Calculated properties

HgCN2 [P21/c], +2.4% uniaxial strain along [001], other dimensions held by HSE06 → computed smallest direct gap 3.478 eV
orthorhombic O₅Ta₂ [Pmmn, no. 59], pressurized to 10 GPa by PBE0 → computed smallest direct gap 4.990 eV; vs experiment: O5Ta2 (Amm2) at ambient pressure: band gap 4.0 eV (powder, diffuse reflectance)
monoclinic AgBi₃O₆ [P2/m, no. 10] by PBEsol → computed smallest direct gap 0.757 eV
Nb2MoO8 [P1], +2.4% biaxial strain in the (001) plane by MN12-SX → computed smallest direct gap 4.347 eV
rhombohedral AsGa₄In₃P₆ [R3m, no. 160], ε_biax = +3% in the (0001) plane by MVS → computed smallest direct gap 1.357 eV
orthorhombic HgO, ε_biax = +2% in the (001) plane by HISS → computed smallest direct gap 3.701 eV
tetragonal GeMgS₄Zn [I4̄, no. 82], with the lattice vectors of CdZnGeS₄ by HSE06 → computed smallest direct gap 3.500 eV
tetragonal Al₅As₂Sb₃ [I4̄m2, no. 119], +2% biaxial strain in (001), no Poisson relaxation by r²SCANh → computed smallest direct gap 1.521 eV
monoclinic ClO₃Rb [P2₁/m, no. 11], with the lattice vectors of KO₃Cl by PBE0-1/3 → computed smallest direct gap 9.106 eV
scheelite-type CaMoO4 [I41/a], +1% biaxial strain in the (110) plane, other dimensions held by vdW-DF-C09 → computed smallest direct gap 3.159 eV; vs experiment: unstrained CaMoO4 (tetragonal scheelite, I41/a): band gap 3.79 eV (powder, UV-vis diffuse reflectance)
monoclinic Ag₂HgS₃SeSi [Cm, no. 8] by HSE06 → computed smallest direct gap 1.539 eV
hexagonal AgF [P6₃/mmc, no. 194] by HSE06 (remark: doubtful: it relaxed to a cell whose proportions differ from the given one's by over 8%) → computed smallest direct gap 1.998 eV; vs experiment: AgF (Fm-3m): smallest direct gap 4.63 eV (single crystal, direct transition at zone centre)
Ruddlesden-Popper Ba₂O₄Sn, under uniaxial strain of -1% in the [001] direction by GW (G₀W₀@HSE06) → computed smallest direct gap 5.541 eV
hexagonal AgAsCa [P6₃mc, no. 186] by PBEsol (remark: doubtful: the gap is so narrow that the bands may be crossed or inverted) → computed smallest direct gap 0.112 eV
cubic IrSiTa [F4̄3m, no. 216], ε_biax = -0.75% in the (001) plane by GW (G₀W₀@HSE06) → computed smallest direct gap 2.057 eV
tetragonal KO₄Rb₂Tc [I4̄, no. 82] by HLE16 → computed smallest direct gap 0.803 eV